[r²SCAN] LiBGeO4 (space group I-4), (100) surface, 9.0 Å film: CBM depth below vacuum = 3.36 eV
[mBJ] cotunnite (lead dichloride) (space group Pnma), gold dopant on a lead site (Au_Pb), substitution level 1/8: computed widest gap in the density of states around E_F = 2.399 eV, computed E_LUMO − E_HOMO = 1.079 eV; vs experiment: undoped PbCl2 (orthorhombic, Pnma): band gap 4.88 eV (298 K)
[non-SCC DFTB (tight binding)] monoclinic silicon dioxide(1 0 0) slab (space group P21), film 4.4 angstroms in thickness: γ_surf = 0.71 J/m2; vs experiment: SiO2 (phase not stated): mean surface energy 0.287 J/m²
[DFT-LDA] tetragonal ordered Ga0.5Al0.5N(1 1 0) slab (space group P4/mmm), film 18.6 angstroms in thickness (remark: doubtful: it includes the strain energy of another functional's geometry): γ_surf = 1.55 J/m2
[PBE+D3(BJ)] Ga4SeS3 (space group P3m1), I substituting for Se, 1 in 4: ΔE_sub = 1.36 eV
[GGA-PBE] Cu3Au-type PtNi3: net magnetization = 0.59 μB/atom; vs experiment: saturation moment per atom 0.38 μB (Cu3Au type (L1_2), ordered, annealed, ordered; extrapolated to 0 K)
[GGA-PBE] orthorhombic indium(I) bromide (space group Cmcm), tellurium dopant on a bromine site (Te_Br), substitution level 1/12: ΔE_sub = 1.66 eV
[PBE+D3(BJ)] trigonal Al6 N1 P5 (space group P31m): computed widest gap in the density of states around E_F = 1.597 eV, computed E_LUMO − E_HOMO = 1.597 eV
[PBE0@PBE] monoclinic ordered GeS0.5Se0.5 (space group P21/m), isolated sheet, layer count 2: computed energy band gap = 2.18 eV; vs experiment: bulk GeS0.5Se0.5 (alloy, Pnma): band gap 1.28 eV (optical absorption)
[GGA-PBE] hexagonal Ba3 K1 O9 Ru2 (space group P63/mmc): highest spin moment of any atom = 1.095 μB
[PET-MAD-S 1.6 (machine-learned potential)] trigonal Ag1 Al3 Cu1 (space group P3m1): bulk modulus B_0 = 98 GPa
[DFT-LDA] hexagonal Br1 Mo1 P1 (space group P63mc), isolated sheet, layer count 3 (remark: doubtful): work function φ = 3.75 eV